Calculated properties

Y3Pd2Al7 in R-3m (+1% uniaxial strain along [0001]) was studied in MACE-MPA-0 (machine-learned potential), where its volume equals 19 Å³ per atom.

Within GGA-PBEsol, Cs2InCrBr6 in Fm-3m (remark: not the ground state) is found to have an electron effective mass of 0.41 electron masses.

As2S2Se in R3m (on the lattice of Sb2S2Se) was studied in B1WC, where its theoretical smallest direct gap equals 1.214 eV.

Within HSE, Mg2PbHg4Se7 in R3m (at 4 GPa) is found to have a theoretical band gap of 0.8 eV.

Ba2SrIn2As4 in C2/m (+2.4% biaxial strain in the (001) plane) was studied in HSE, where its longest distance from In to its first shell of neighbours equals 2.866 Å and its strain normal to the (001) plane equals -1.422 %.

Within CHGNet 0.3.0 (machine-learned potential), Al2Ti2O7 in Fd-3m (remark: without LO-TO splitting) is found to have a highest zone-center phonon of 831 cm⁻¹.

Au6Pt5 in Immm was studied in r²SCAN, where its formation energy equals 0.1 eV per atom.

Within HSE, Tl2S in P-3m1 (on the lattice of Tl2Se) is found to have a theoretical smallest direct gap of 0.753 eV. Experiment gives unstrained Tl2S (R-3) a band gap of 1.2 eV.

Within DD-r2SCANH, ordered YGa2Sc0.5Al0.5N4 in Amm2 is found to have a theoretical band gap of 3.0 eV.

Within r²SCAN, Sr3GeO in Pnma (at 4 GPa) is found to have a volume of 24 Å³ per atom. Experimentally, Sr3GeO (Pnma) at ambient pressure has a volume of 25.73 Å³/atom (diffraction).

Within MN15-L, LiBaSrO6At in F-43m is found to have a theoretical band gap of 1.8 eV.

Within WC, BaAg2SnSe3Te in P1 is found to have a theoretical smallest direct gap of 0.229 eV.

Within r2SCAN+SOC, HfPo in P63/mmc (remark: doubtful: the average over energy may be far from the value at the Fermi level itself, and can even change the other way) is found to have a density of states within about 0.2 eV of the Fermi level of 0.306 states/eV per atom.

Ti3TaC2N2 in R-3m was studied in PET-OMAD-S (machine-learned potential), where its shear modulus (Hill average) equals 168.0 GPa, its Young's modulus (Hill average) equals 415.1 GPa, its elastic constant C11 equals 472.2 GPa, its elastic constant C12 equals 140.2 GPa, its elastic constant C13 equals 170.2 GPa and its elastic constant C33 equals 448.1 GPa.

Within r²SCAN, MAX-phase Mo2GaC is found to have a lattice constant a of 3.063 Å, a lattice constant c of 13.07 Å, a density of 8.556 g/cm³, a mean distance to the nearest neighbour of 2.275 Å, a shortest distance from Ga to its first shell of neighbours of 2.749 Å and a longest distance from Ga to its first shell of neighbours of 3.063 Å. In the lab, it shows a = 3.01, c = 13.18 Å (MAX phase) and a density of 8.79 g/cm³ (theoretical density from lattice parameters).

C3H12AlN in R3m was studied in HSE (remark: doubtful), where its electron effective mass equals 1.71 electron masses.

bcc Sb (at 4 GPa) was studied in r2SCAN+SOC, where its volume equals 25 Å³ per atom. Measurements on Sb (R-3m) at ambient pressure find a volume of 30.21 Å³/atom (299 K, diffraction).

Within DD-PBE0, C22H18O2 in P-1 is found to have a theoretical smallest direct gap of 4.450 eV.

Within sX-LDA, CsKLaBiSe4 in P2/m is found to have a theoretical band gap of 2.1 eV.

MnHg3Se4 in P-43m (spins alternating (110) planes) was studied in HSE, where its theoretical band gap equals 0.7 eV.

AgInTe2 in P21 was studied in SevenNet-l3i5 (machine-learned potential), where its bulk modulus equals 34 GPa. In the lab, AgInTe2 (chalcopyrite, I-42d) shows a bulk modulus of 29.6 GPa.

Within r²SCAN, Cu2SnTe3 in Imm2 is found to have a volume of 29 Å³ per atom.

Within HSE, CdHg2S2Se in R3m is found to have a formation energy of -0.4 eV per atom.

Within HSE, ordered Cd0.2Zn0.8O in I4/mmm is found to have a theoretical band gap of 1.4 eV.